SevenNet-l3i5+D3(BJ) (machine-learned potential) predicts that monoclinic ordered HgSe0.25S0.5Te0.25 (Pm) has an enthalpy of formation of -0.15 eV atom⁻¹.

DFT (r2SCAN) gives tetragonal IrPt2Pd (P4/mmm) (same cell size and shape as CoPt2Pd) a mean distance to the closest neighbouring atom of 2.696 Å and an average distance from the Ir site to its 12 nearest neighbors of 2.698 Å.

SevenNet-l3i5 (machine-learned potential) gives Mn2GeTe4 (I-42m) (remark: doubtful: it relaxed to a cell whose proportions differ from the given one's by over 8%; without LO-TO splitting) a highest phonon wavenumber at q = 0 (without LO–TO splitting) of 221 cm⁻¹.

DFT (r2SCAN) predicts that cubic Mn2FeGa ((001) in-plane biaxial strain of -3%) has an average vF of 2.472 10⁵ m/s and a maximum spin magnetic moment on a single atom of 3.345 μ_B.

DD-RSH-CAM predicts that monoclinic InB3N4 (Cm) ((001) in-plane biaxial strain of +1%) has a calculated direct band gap of 2.316 eV.

DFT (r2SCAN) predicts that cubic Cs2KMoF6 (Fm-3m) has an enthalpy of formation of -2.95 eV atom⁻¹.

DFT (PBEsol) predicts that tetragonal B2NP (I-42d) has a cell volume per atom of 8.5 Å^3/atom.

DFT (PBEsol) predicts that trigonal SrLaAu2P2 (P-3m1) (remark: without LO-TO splitting) has a highest phonon wavenumber at q = 0 (without LO–TO splitting) of 261 cm⁻¹.

DFT (r2SCAN) gives orthorhombic TaWMo4 (Cmmm) ((010) in-plane biaxial strain of -2%) a calculated energy band gap of 0.00 eV.

PET-OMAD-S (machine-learned potential) predicts that CsLi2TeCl (I4mm) has a lowest optical phonon frequency at Γ (imaginary shown as negative) of 53.64 cm⁻¹.

PET-OMAD-S (machine-learned potential) gives monoclinic La4BiAsSb2 (P2/m) a lowest optical phonon frequency at Γ (imaginary shown as negative) of 23.11 cm⁻¹.

In the lab, TiF2 (Fm-3m) shows a volume of 11.42 Å³/atom (diffraction). r²SCAN+D3(BJ) predicts that rhombohedral titanium difluoride (TiF2) (R3m) has a cell volume per atom of 11.4 Å^3/atom.

In experiments on GdRbS2 (R-3m), a = 4.098, c = 22.88 Å (α-NaFeO2 type, X-ray diffraction). DFT (PBEsol) predicts that rhombohedral GdRbS2 (R-3m) has a lattice parameter a of 4.065 Å, a c of 22.65 Å, a crystallographic density Dx of 4.716 g/cm^3, a mean distance to the closest neighbouring atom of 2.899 Å and an average distance d_avg from Rb to the 6 nearest atoms of 3.291 Å.

hybrid DFT (HSE06) predicts that tetragonal ZrTiPd (P4/nmm) has a DOS within ~0.2 eV of EF of 0.577 states/eV per atom, a Voigt–Reuss–Hill shear modulus of 56.30 GPa, a modulus of elasticity (Hill average) of 149.0 GPa, a C11 of 226.3 GPa, a C12 of 81.84 GPa and a C13 of 119.7 GPa.

hybrid DFT (HSE06) gives Zr4PtCu (Cmmm) a cell volume per atom of 19.7 Å^3/atom.

DFT (PBEsol) gives rhombohedral InB4NAs4 (R3m) (remark: without LO-TO splitting) a highest phonon wavenumber at q = 0 (without LO–TO splitting) of 951 cm⁻¹.

DFT (r2SCAN) gives KClF2 (R-3m) a cell volume per atom of 22.8 Å^3/atom.

Measurements on K3Sb (P63/mmc) find a volume of 42.02 Å³/atom (diffraction). PBEsol+D3(BJ) predicts that hexagonal potassium antimonide has a cell volume per atom of 38.9 Å^3/atom.

r²SCAN+SOC gives tetragonal ordered Hf0.5Zr0.5WGe (I4mm) a DOS within ~0.2 eV of EF of 0.343 states/eV per atom.

hybrid DFT (HSE06) predicts that orthorhombic RuCu3 (Cmmm) has a calculated energy band gap of 0.00 eV.

r²SCAN+SOC gives ZnTlAlSeTe3 (P1) a me* of 0.36 mₑ.

WC gives cubic V6WSn (Pm-3) a cell volume per atom of 14.3 Å^3/atom.

HSE06+BSE gives LiHfIrSi (F-43m) a 589 nm refractive index with excitonic contributions included of 4.300.

PET-OMAD-S+D3(BJ) (machine-learned potential) gives tetragonal Cs2SrF4 (I4/mmm) a cell volume per atom of 22.7 Å^3/atom.

SevenNet-0 (machine-learned potential) gives cubic Ti2NbAu (Fm-3m) a cell volume per atom of 17.1 Å^3/atom.

DFT (r2SCAN) gives tetragonal LaTi2Mn3 (P4/mmm) (remark: doubtful) a cell volume per atom of 18.9 Å^3/atom.

Experiment gives unstrained Ti2Sn (P63/mmc) a volume of 17.81 Å³/atom (diffraction). r²SCAN-L predicts that hexagonal Ti2Sn (P6_3/mmc) ((0001) in-plane biaxial strain of -1.5%) has a cell volume per atom of 17.8 Å^3/atom.

DFT (r2SCAN) predicts that tetragonal Sc4HfTaCo6 (I4/mmm) has a cell volume per atom of 15.4 Å^3/atom.

DFT (PBEsol) gives rhombohedral ordered Hg0.4Zn0.6S0.4Te0.6 (R3m) (remark: without LO-TO splitting) a highest phonon wavenumber at q = 0 (without LO–TO splitting) of 310 cm⁻¹.

PET-OMAD-S (machine-learned potential) predicts that orthorhombic ordered In1.5Ga0.5AsBi (Pmm2) has a B0 of 44 GPa.

hybrid DFT (HSE06) predicts that monoclinic Cu2HgSiSeTe3 (Cm) (-3.6% uniaxial deformation along [100], cell otherwise fixed) has a calculated energy band gap of 0.90 eV.

PBEsol+DMFT gives cubic Fe2NiGa (F-43m) (same cell size and shape as Fe2NiSi) a maximum PM-phase persistent d-shell moment of 2.336 μ_B and a largest instantaneous d-shell magnetic moment of 2.615 μ_B.